{"formula": "Li2CO3", "sg": "Cmc21", "experiment": "Li2CO3 (C2/c): optical gap 7.5 eV (roughly, between 7.1 and 7.6 eV by the onset's assumed shape, at 295 K, by reflection electron energy loss spectroscopy), density 2.11 g/cm³ (273 K)", "xc": "HSE", "calculated lowest direct bandgap [eV]": 7.52, "volumetric mass density [g/cm3]": 2.15, "energy above the convex hull of competing phases [meV/atom]": 29}
{"formula": "NaBeP", "sg": "#194", "xc": "HSE", "calculated lowest direct bandgap [eV]": 2.54}